Calculated properties

crystal; symmetry; functional; remark; top zone-centre optical mode [cm^-1]; experiment
Tl3SbTe3; R3m, No. 160; r2SCAN+rVV10; without LO-TO splitting; 164; -
Bi2SeS2; P3m1, No. 156; DFT (r2SCAN); without LO-TO splitting; 253; -
CuGaCl4; P-42c, No. 112; r2SCAN+rVV10; without LO-TO splitting; 387; -
β-TeO2; -; r2SCAN+rVV10; without LO-TO splitting; 755; TeO2 (alpha-TeO2 tetragonal, P41212): highest zone-centre phonon 784 cm⁻¹ (single crystal, polarized Raman)
CsSeCN; Pnma, No. 62; r2SCAN+rVV10; without LO-TO splitting; 2092; highest zone-centre phonon 2057 cm⁻¹ (powder, Raman)
SrLaScO4; Cmcm, No. 63; DFT (r2SCAN); without LO-TO splitting; 654; -
K2Pb2O3; R32, No. 155; DFT (r2SCAN); without LO-TO splitting; 616; -
NbO2(ClO2); Cc; r2SCAN+rVV10; without LO-TO splitting; 970; -
RuAsTe; P21/c; DFT (r2SCAN); without LO-TO splitting; 294; -
anhydrite-type NaClO4; -; DFT (r2SCAN); without LO-TO splitting; 1161; -
Sr3GeO; Pnma, No. 62; r2SCAN+rVV10; without LO-TO splitting; 371; -
RbBiO2; C2/c, No. 15; DFT (r2SCAN); without LO-TO splitting; 553; -
NaLaTi2O6; R32, No. 155; DFT (r2SCAN); without LO-TO splitting; 830; -
BaSr2TiO5; Immm, No. 71; DFT (r2SCAN); without LO-TO splitting; 589; -
YbZrO3; R3c, No. 161; DFT (r2SCAN); without LO-TO splitting; 681; -
BaBC3N3(CN); C2/m, No. 12; DFT (r2SCAN); without LO-TO splitting; 2272; -
CdNb2O6; P-3, No. 147; hybrid DFT (HSE06); without LO-TO splitting; 789; -
BiScKr2F6; Fm-3m; DFT (r2SCAN); without LO-TO splitting; 527; -
LaOBr; P4/nmm, No. 129; r2SCAN+rVV10; without LO-TO splitting; 452; -
NaCuCdS2; P3m1, No. 156; DFT (r2SCAN); without LO-TO splitting; 263; -
monoclinic Na2ZrCl6; -; r2SCAN+rVV10; without LO-TO splitting; 329; -
triclinic Mg2B2O5; -; r2SCAN+rVV10; without LO-TO splitting; 1500; -
K2GeCl6; P63mc; DFT (r2SCAN); without LO-TO splitting; 341; -
post-aragonite BaCO3; -; DFT (r2SCAN); without LO-TO splitting; 1450; BaCO3 (Pnma): highest zone-centre phonon 1520 cm⁻¹ (unpolarised Raman)